Computed values

1. AlGa2Sb3 in Imm2, at 8 GPa: r2SCAN shear modulus (Hill average) 35.35 GPa, Young's modulus (Hill average) 93.55 GPa, Poisson's ratio (Hill average) 0.323, longitudinal speed of sound in a polycrystal 4.887 km/s, transverse speed of sound in a polycrystal 2.499 km/s
2. Cu₄GeSiSb₄ in Amm2, orthorhombic: PBEsol volume 19.7 Å³/atom
3. Ga8SnGeO16 in P-1, -2% biaxial strain in the (010) plane: MACE-MPA-0+D3(BJ) (machine-learned potential) volume 11.3 Å³/atom
4. TiHfPb₂O₆ in Fm3̄m, cubic: PBEsol volume 12.9 Å³/atom
5. B2 CoAl in Pm-3m: LDA (remark: doubtful: it includes the strain energy of another functional's geometry) energy of formation -0.68 eV/atom; vs measured: formation enthalpy = -26.4 kcal/mol, or -0.572 eV/atom (CsCl type)
6. L10 FePd in P4/mmm, at 2.5 GPa: PBEsol lattice constant a 2.652 Å, lattice constant c 3.696 Å, density 10.37 g/cm³, mean distance to the nearest neighbour 2.633 Å, shortest distance from Pd to its first shell of neighbours 2.633 Å, longest distance from Pd to its first shell of neighbours 2.652 Å; vs measured: FePd (L1_0, P4/mmm) at ambient pressure: a = 2.73, c = 3.73 Å (small primitive tetragonal cell)
7. ReTaS₂Te₂ in Imm2, orthorhombic, biaxially strained by +1.5% in the (010) plane: r2SCAN lattice constant a 7.203 Å, lattice constant b 7.484 Å, lattice constant c 10.44 Å, density 8.101 g/cm³, mean distance to the nearest neighbour 2.517 Å, shortest distance from Ta to its first shell of neighbours 2.362 Å
8. ZrAlYO₅ in Amm2, orthorhombic, at 6 GPa: r2SCAN hole mass (harmonic mean over directions) 1.980 m_e
9. Pd₃PbS₄ in Pmmm, orthorhombic: r2SCAN density of states within about 0.2 eV of the Fermi level 0.302 states/eV per atom
10. ZrSi₂N₄ in Pm, monoclinic: r²SCAN+D3(BJ)-ATM (remark: doubtful: it includes the strain energy of another functional's geometry) energy of formation -1.21 eV/atom
11. Ta₂SrLi₂S₇ in I4/mmm, tetragonal, at 8 GPa: PBE (remark: doubtful: the average over energy may be far from the value at the Fermi level itself, and can even change the other way) density of states within about 0.4 eV of the Fermi level 0.144 states/eV per atom
12. Cu₃AgO₂ in Cmce, orthorhombic, +2% axial strain along [100] at fixed cross-section: PBEsol mean distance to the nearest neighbour 1.883 Å, shortest distance from Cu to its first shell of neighbours 1.824 Å, longest distance from Cu to its first shell of neighbours 1.824 Å
13. Al₃B₅N₈ in Pm, monoclinic: r2SCAN calculated band gap 2.86 eV
14. zinc-blende CdS in F-43m: GW (G₀W₀@PBE) calculated smallest direct gap 1.792 eV; vs measured: band gap = 2.4 eV (sphalerite)
15. Pb₂AlLiO₆ in Pmm2, orthorhombic: SevenNet-0 (machine-learned potential) (remark: without LO-TO splitting) top optical phonon 815 cm-1
16. TiZrSr₂O₆ in P4/mmm, tetragonal: PBEsol energy of formation -3.27 eV/atom
17. rhombohedral Bi₂Se₃ in R3̄m, rhombohedral, biaxially strained by +2% in the (0001) plane: HSE06 calculated band gap 0.45 eV; vs measured: unstrained Bi2Se3 (tetradymite, R-3m): band gap = 0.27 eV (298 K)
18. ScIn3O6 in P-3m1: MACE-MPA-0 (machine-learned potential) volume 13.7 Å³/atom
19. Sn₄Mg₇Ca in P4̄3m, cubic: PET-OMAD-S+D3(BJ) (machine-learned potential) lowest optical phonon at the zone centre (negative if imaginary) 60.47 cm⁻¹
20. Mg2CdZn3O6 in P3m1, -1.2% biaxial strain in the (11-20) plane: PBEsol mean electron mass 0.24 m_e
21. YAlSi2O7 in C2/m: MACE-MPA-0 (machine-learned potential) energy of formation -3.20 eV/atom
22. Mo₂TiN₃ in P6₃/mmc, hexagonal: LDA density of states within about 0.4 eV of the Fermi level 0.372 states/eV per atom
23. TiS₂ in P3̄m1, trigonal, biaxially strained by +1.5% in the (0001) plane: GFN1-xTB (tight binding) (remark: doubtful: it relaxed to a cell whose proportions differ from the given one's by over 8%) volume 17.7 Å³/atom; vs measured: unstrained TiS2 (P-3m1): volume = 19.14 Å³/atom (diffraction)
24. wurtzite LiF: r2SCAN calculated smallest direct gap 8.534 eV; vs measured: LiF (Fm-3m): band gap = 14.2 eV (bulk)